* CuPt-ordered In$_{0.5}$Ga$_{0.5}$P (R3m, no. 160): GGA-PBEsol (remark: without LO-TO splitting) highest zone-center phonon frequency 351 cm⁻¹ [measured: In0.5Ga0.5P (alloy, F-43m): highest zone-centre phonon 372 cm⁻¹ (infrared transmission)]
* GeMgSc (P6$_{3}$/mmc, no. 194): SevenNet-l3i5 (machine-learned potential) (remark: without LO-TO splitting) highest zone-center phonon frequency 274 cm⁻¹